Calculated properties

GGA-PBEsol gives Cd substituting for Li in LiAlO2 (P41212) (25% Cd) a computed widest gap in the density of states around EF of 2.665 eV and a computed energy of the lowest unoccupied state relative to the highest occupied state of 0.000 eV. HSE06@PBE predicts that Ge at the Al position in monoclinic AlB3N4 (Pm) (on 1 of 4 sublattice sites) has a computed widest gap in the density of states around EF of 1.359 eV, a computed energy of the lowest unoccupied state relative to the highest occupied state of 1.078 eV, a total spin moment per cell of 1 μ_B and a highest spin moment of any atom of 0.155 μ_B. PBE0 predicts that C at the N position in rhombohedral GaAlN2 (R-3m) (C doping level: 12.5%) has a computed widest gap in the density of states around EF of 1.877 eV, a computed energy of the lowest unoccupied state relative to the highest occupied state of 0.000 eV, a total spin moment per cell of 0.999 μ_B and a highest spin moment of any atom of 0.291 μ_B. GGA-PBE predicts that Sb at the Ge position (site 1 of 2) in tetragonal HfZrGe2O8 (I-4m2) (on 1 of 6 sublattice sites) has a computed widest gap in the density of states around EF of 2.583 eV and a computed energy of the lowest unoccupied state relative to the highest occupied state of 0.000 eV. GGA-PBEsol predicts that a neutral Mg-on-Ge antisite in Mg2TiGeO6 (R3) (40-atom cell) has a computed widest gap in the density of states around EF of 3.257 eV and a computed energy of the lowest unoccupied state relative to the highest occupied state of 0.017 eV. HSE06@PBE predicts that a neutral O vacancy (3-fold site) in monoclinic ZrO2 (P21/c) (24-atom cell) has a computed widest gap in the density of states around EF of 3.815 eV and a computed energy of the lowest unoccupied state relative to the highest occupied state of 1.512 eV. In experiments on undoped ZrO2 (P21/c), the band gap is 5.5 eV. GGA-PBEsol gives Ti at the Nb position in rhombohedral Li2TaNbO6 (R3) (on 1 of 4 sublattice sites) a computed widest gap in the density of states around EF of 3.333 eV and a computed energy of the lowest unoccupied state relative to the highest occupied state of 0.000 eV. GGA-PBE gives tetragonal SnSiGe2 (I-42d) (with -3% equibiaxial strain applied parallel to (001)) a computed widest gap in the density of states around EF of 0.307 eV and a computed energy of the lowest unoccupied state relative to the highest occupied state of 0.307 eV. HSE06@PBE predicts that neutral Al on the In site in rhombohedral InAlO3 (R32) (periodic cell with 40 atoms) has a computed widest gap in the density of states around EF of 4.331 eV and a computed energy of the lowest unoccupied state relative to the highest occupied state of 4.331 eV. r²SCAN predicts that willemite-II Si3N4 (I-43d) has a computed widest gap in the density of states around EF of 4.793 eV and a computed energy of the lowest unoccupied state relative to the highest occupied state of 4.793 eV. In experiments on Si3N4 (amorphous), the band gap is 5.0 eV (298 K). GGA-PBEsol predicts that In at the Zn position (next to 4 S) in rhombohedral MgZn3S3Se (R3m) (on 1 of 12 sublattice sites) (remark: doubtful: the moment doesn't fit the electron count, so bands are partly filled on this k-mesh) has a computed widest gap in the density of states around EF of 1.115 eV and a computed energy of the lowest unoccupied state relative to the highest occupied state of 0.000 eV. r2SCAN0 predicts that Au at the Mg position (site 2 of 3) in tetragonal LiMg6GaO8 (P4/mmm) (on 1 of 12 sublattice sites) (remark: doubtful) has a computed widest gap in the density of states around EF of 2.351 eV. LDA (VWN) predicts that orthorhombic ZnO (Imm2) (with -4.5% equibiaxial strain applied parallel to (110)) has a computed widest gap in the density of states around EF of 0.649 eV and a computed energy of the lowest unoccupied state relative to the highest occupied state of 0.649 eV. Experiment gives unstrained ZnO (wurtzite, P63mc) a band gap of 3.2 eV. GGA-PBE predicts that Hf substituting for Ti in TiO2 (P3121) (1 in 9) has a computed widest gap in the density of states around EF of 3.509 eV and a computed energy of the lowest unoccupied state relative to the highest occupied state of 3.509 eV. Experimentally, undoped TiO2 (anatase, I41/amd) has a band gap of 3.2 eV (bulk value). r²SCAN gives Mg at the Zn position in trigonal CdZnS2 (P3m1) (on 1 of 9 sublattice sites) a computed widest gap in the density of states around EF of 1.957 eV and a computed energy of the lowest unoccupied state relative to the highest occupied state of 1.957 eV. vdW-DF-cx gives O at the F position in perovskite KNiF3 (O doping level: 16.7%) (remark: not the ground state; doubtful: the moment doesn't fit the electron count, so bands are partly filled on this k-mesh) a computed widest gap in the density of states around EF of 2.105 eV and a computed energy of the lowest unoccupied state relative to the highest occupied state of 0.000 eV. When undoped KNiF3 (cubic perovskite, Pm-3m) is measured, the band gap is 6.2 eV (approximate value). GGA-PBE predicts that N substituting for O (site 3 of 3) in GeSi2O6 (C2) (16.7% N) has a computed widest gap in the density of states around EF of 2.887 eV and a computed energy of the lowest unoccupied state relative to the highest occupied state of 0.759 eV. r²SCAN predicts that neutral Si on the Be site in chalcopyrite BeSiAs2 (periodic cell with 32 atoms) has a computed widest gap in the density of states around EF of 1.183 eV and a computed energy of the lowest unoccupied state relative to the highest occupied state of 0.000 eV. B3LYP predicts that beta-InSe has a computed widest gap in the density of states around EF of 1.420 eV and a computed energy of the lowest unoccupied state relative to the highest occupied state of 1.420 eV. In experiments on it, the band gap is 1.34 eV (single crystal, 17 K, optical absorption edge). PBE+D3(BJ) gives orthorhombic CaSO4 (Pmn2_1) a computed widest gap in the density of states around EF of 5.996 eV and a computed energy of the lowest unoccupied state relative to the highest occupied state of 5.996 eV. GGA-PBE gives the neutral O self-interstitial in tetragonal MoWO6 (P4mm) (periodic cell with 32 atoms) a computed widest gap in the density of states around EF of 0.533 eV and a computed energy of the lowest unoccupied state relative to the highest occupied state of 0.533 eV. LAK predicts that monoclinic HfSSe (P2/m) has a computed widest gap in the density of states around EF of 0.895 eV and a computed energy of the lowest unoccupied state relative to the highest occupied state of 0.895 eV. HSE06 gives P at the Ge position in cubic Si7Ge (P-43m) (on 1 of 4 sublattice sites) a computed widest gap in the density of states around EF of 0.869 eV and a computed energy of the lowest unoccupied state relative to the highest occupied state of 0.000 eV. HSE06 predicts that Ga at the Ge position in ilmenite-type ZnGeO3 (R-3) (Ga doping level: 25%) has a computed widest gap in the density of states around EF of 3.473 eV, a computed energy of the lowest unoccupied state relative to the highest occupied state of 0.000 eV, a total spin moment per cell of 1 μ_B and a highest spin moment of any atom of 0.165 μ_B.